Simulation summary

With r2SCAN+rVV10, we obtain for the (01-12) facet of molybdenum nitride (MoN2) (R-3m) a surface energy σ of 1.49 J/m².
With r2SCAN+rVV10, we obtain for Cd8Sb2Te5(001) (C2/c) (remark: perhaps lowered by a distortion) a surface energy σ of 0.45 J/m².
Calculations on the (001) facet of CaNi35Zn44 intermetallic (P-1) with DFT (r2SCAN) yield an adsorption energy E_ads of O at the r2SCAN level of -0.84 eV, an adsorption energy E_ads of C at the r2SCAN level of 1.98 eV and a r2SCAN adsorption energy of C relative to that of O of 2.83 eV.
With DFT (r2SCAN), we obtain for the (110) facet of tantalum tungsten germanide (Ta4WGe3) (I4/mcm) a surface energy σ of 2.07 J/m².
With hybrid DFT (HSE06), we obtain for iron oxide (Fe2O3) (Pnnm) a magnetic moment per atom of 0.00 μB per atom. Experiment gives Fe2O3 (maghemite (γ)) a saturation moment per atom of 0.5 μB.
Calculations on scandium aluminum carbide (ScAl3C3) (Pnma) with r2SCAN+rVV10 yield a magnetic moment per atom of 0.00 μB per atom.
Calculations on titanium tantalum vanadium oxide (Ti3TaVO11) (P21/m) with r2SCAN+rVV10 yield a G of 60 GPa and a modulus of elasticity of 153 GPa.
With DFT (r2SCAN), we obtain for Co4Al3Ge (Im-3m) a crystal density of 7.06 g cm⁻³, a formation energy with respect to competing phases of 19 meV/atom, a cohesive energy of the solid of 4.60 eV atom⁻¹ and an electronic DOS g(E_F) of 0.24 per eV per atom.
Calculations on magnesium cadmium fluoride (Mg2CdF6) (Pbcn) (ion: Mn2+) with r2SCAN+U, scaled to measurement yield a Mn²⁺ emission energy (r2SCAN+U) of 2.18 eV.
With DFT (r2SCAN), we obtain for Lu3Sc2N4 (R-3m) (no spin) a formation energy of -1.85 eV atom⁻¹.
With DFT (r2SCAN), we obtain for Sr3YAlNb4SiO14 (P21) a formation energy of -3.09 eV atom⁻¹.
With DD-r2SCANH with spin-orbit coupling, we obtain for cerium thorium oxide (CeTh7O16) (Fmmm) a calculated bandgap energy of 4.03 eV.
Calculations on LaSn3 intermetallic (P63/mmc) with a learned potential, on a structure that the potential relaxed and DFT didn't yield a volume of the MLFF-optimized structure without DFT optimization of 26.91 Å^3/atom, a formation energy from a machine-learning potential on its own relaxed structure without DFT relaxation of -0.575 eV atom⁻¹ and a ΔE_MLIP vs. competing phases (MLIP-relaxed, not DFT-relaxed) of 55 meV/atom. In experiments on LaSn3 (Pm-3m), the volume is 27.17 Å³/atom (diffraction) and the formation enthalpy is -242.8 kJ/mol (powder, direct calorimetry).
With r2SCAN+rVV10, we obtain for ordered WTe0.5Se1.5 (P3m1) a G of 37 GPa and a modulus of elasticity of 89 GPa.
Calculations on CsCu3Co4Mn2O12 (C2/m) with r2SCAN+U yield an atomic volume of 12.1 Å^3/atom.
With DFT (r2SCAN), we obtain for Ta2Co3Ge (P63/mmc) a bulk modulus B_0 of 220 GPa.
Calculations on ordered Hg0.5Zn6.5GaAlS8Cl4 (P-4) with r2SCAN+rVV10 yield a crystal density of 3.75 g cm⁻³, a formation energy with respect to competing phases of 31 meV/atom and a cohesive energy of the solid of 3.38 eV atom⁻¹.
With DFT (r2SCAN), we obtain for RbHf4Ta2N9 (Cmcm) a bulk modulus B_0 of 80 GPa.
With r2SCAN+rVV10, we obtain for lithium barium aluminum nitride (LiBaAl3N4) (P42/m) a magnetic moment per atom of 0.00 μB per atom.
With DFT (r2SCAN), we obtain for CaLaScHfO6(112) (P21) a surface energy σ of 1.39 J/m².
With r2SCAN+rVV10, we obtain for the (001) surface of Cs2SnSe3 (C2/m) a surface energy σ of 0.24 J/m².
Calculations on La2SiC (P21/m) with DFT (r2SCAN) yield a bulk modulus B_0 of 52 GPa.
Calculations on the (100) facet of terbium aluminum bromide (Tb3AlBr3) (Pm-3m) with DFT (r2SCAN) yield a ΔE_ads of undissociated H2 at the r²SCAN level of -0.30 eV.
With r2SCAN+rVV10, we obtain for the (110) facet of NiRhBi4 intermetallic (P2/m) (no spin) a work function φ of 4.43 eV.
Calculations on TiGeO4 (P2/c) with DFT (r2SCAN) yield a G of 119 GPa and a modulus of elasticity of 308 GPa.
With DFT-PBEsol, we obtain for titanium tin oxide (Ti8SnO) (C2221) a G of 51 GPa and a modulus of elasticity of 136 GPa.
Calculations on BaLaCuTe3 (Cmcm) with hybrid DFT (HSE06) yield a calculated bandgap energy of 1.41 eV.
Calculations on potassium yttrium telluride (KYTe2) (R-3m) with the study of doping limits (r2SCAN, against HSE06's band edges) yield a p-type dopability limit above the valence band edge of -0.34 eV and an n-type doping limit below the conduction band minimum of -0.77 eV.
Calculations on La22YThOTe46 (P1) with DFT (r2SCAN) yield a formation energy of -1.64 eV atom⁻¹.
Calculations on ordered Na0.2Li0.8CuTe (I-4) with r2SCAN+rVV10 yield an atomic volume of 19.1 Å^3/atom.
Calculations on SrAgTeF (P4/nmm) with r2SCAN+rVV10 yield a G of 25 GPa and a modulus of elasticity of 64 GPa.
With r2SCANh, we obtain for yttrium aluminum oxide (YAlO3) (Pbcm) (remark: without LO-TO splitting) a top zone-centre optical mode of 775 cm^-1.